Simulation summary

According to vdW-DF-C09, tetragonal SnZn4Se5 in I4/mmm, No. 139 (at p = 15 GPa) has a near-Fermi-level density of states (DOS, window half-width ≈ 0.2 eV) of 0.180 states/eV per atom. According to PBEsol, tetragonal Cr2NiAu in P4/mmm, No. 123 (under uniaxial strain of +2.4% in the [110] direction) has an avg. transverse strain ε_T of -0.477 %. At the MACE-MPA-0+D3(BJ) (machine-learned potential) level, SrLaPSe in R3m (remark: without LO-TO splitting) shows a highest Γ-point phonon frequency of 226 cm-1. At the HSE06 level, monoclinic Si5Se5S in Cm, No. 8 shows a near-Fermi-level density of states (DOS, window half-width ≈ 0.4 eV) of 0.260 states/eV per atom. According to r2SCAN, tetragonal MnPd5As in P4/mmm, No. 123 (ferromagnetic alignment) has an atomic volume of 15.6 A^3/atom. In experiments on C26H16 (P-1) at ambient pressure, the volume is 9.36 Å³/atom (123 K, diffraction). According to LDA, triclinic C26H16 in P-1, No. 2 (at p = 0.5 GPa) has an atomic volume of 8.0 A^3/atom. In experiments on NaUO4 (R-3m), the volume is 13.28 Å³/atom (diffraction). According to LDA, rhombohedral NaUO4 in R-3m, No. 166 has an atomic volume of 12.6 A^3/atom. According to HSE06@PBE, cubic NaBaHfNbO6 in F-43m, No. 216 has a calculated energy band gap of 4.36 eV. According to HSE06, LiNbFeSn in F-43m has an E_f of 0.09 eV/atom. At the MS2 level, trigonal Cd3Se2Te in P3m1, No. 156 (remark: doubtful: it includes the strain energy of another functional's geometry) shows an E_f of -0.50 eV/atom. According to PET-OMat-S (machine-learned potential), orthorhombic Ni3Au2AgIn2 in Amm2, No. 38 has an E_f of 0.00 eV/atom. According to r2SCAN, tetragonal Ba2CuInO3S in P4/nmm, No. 129 (+1.5% shear deformation between [110] and [001]) has an onset energy of strong light absorption (abs. coeff. 10/μm) of 2.945 eV, a reflectance (589 nm) of 17.53 %, an optical constant n at 589 nm of 2.429, an optical constant k at λ = 589 nm of 0.149, an optical constant n at 193 nm of 2.555 and an optical constant k at λ = 193 nm of 1.018. According to PBEsol, monoclinic W2Ru7Co3 in Pm, No. 6 has a mean W-site bond distance (CN = 12) of 2.651 Å. At the PBEsol level, Cr2Ir in Cmcm (+3% biaxial strain in the (001) plane) (remark: doubtful: the average over energy may be far from the value at the Fermi level itself, and can even change the other way) shows a near-Fermi-level density of states (DOS, window half-width ≈ 0.2 eV) of 1.180 states/eV per atom. According to EAM (force field), Ta3W2Mo3 in Imm2 has a softest optical mode frequency at q = 0 (negative if unstable) of 74.24 cm-1. According to r²SCANh, cubic Cs2LiBiCl6 in Fm-3m, No. 225 has an atomic volume of 29.5 A^3/atom. According to r2SCAN, trigonal GeSi5 in P3m1, No. 156 (under uniaxial strain of +2.4% in the [11-20] direction) has an avg. transverse strain ε_T of -0.419 %. According to BEEF-vdW, Na2LiAg3C6 in R32 has an E_f of 0.28 eV/atom. According to r²SCAN+D3(BJ), C10H4N2S2 in P-1 has a directional harmonic mean hole mass ⟨1/m_h*⟩⁻¹ of 1.798 mₑ. At the PBEsol level, PtPd3Ni4 in I4/mmm (-3% biaxial strain in the (001) plane) shows a calculated energy band gap of 0.00 eV. At the HSE06+D3 level, tetragonal BaAu2F12 in P-4m2, No. 115 shows a calculated energy band gap of 4.12 eV. At the r2SCAN level, tetragonal Ti2SiGeO8 in I-4m2, No. 119 shows a single-crystal elastic constant C13 of 177.5 GPa, a single-crystal elastic constant C33 of 404.9 GPa, a single-crystal elastic constant C44 of 91.98 GPa, a Poisson's ratio (Voigt–Reuss–Hill average) of 0.327, a polycrystalline longitudinal elastic wave velocity v_l of 9.018 km s⁻¹ and a transverse wave speed c_T in a polycrystalline solid of 4.576 km s⁻¹. According to r2SCAN, trigonal In2Al2NP3 in P3m1, No. 156 has an atomic volume of 20.4 A^3/atom. At the MACE-MPA-0 (machine-learned potential) level, Pt3CuAl2 in P3m1 shows an atomic volume of 14.8 A^3/atom.